First-principles data

C<sub>9</sub>H<sub>5</sub>F<sub>3</sub>MoO<sub>3</sub> [P1, no. 1] by PET-OMat-S+D3(BJ) (machine-learned potential) (remark: without LO-TO splitting) => maximum zone-center phonon frequency (no LO-TO splitting) 3200 cm⁻¹ [experiment: highest zone-centre phonon 3126 cm⁻¹ (ATR infrared spectroscopy)]
La<sub>6</sub>Co<sub>2</sub>Pd [P-31m, no. 162] by SevenNet-0 (machine-learned potential) (remark: doubtful: it relaxed to a cell whose proportions differ from the given one's by over 8%; without LO-TO splitting) => maximum zone-center phonon frequency (no LO-TO splitting) 111 cm⁻¹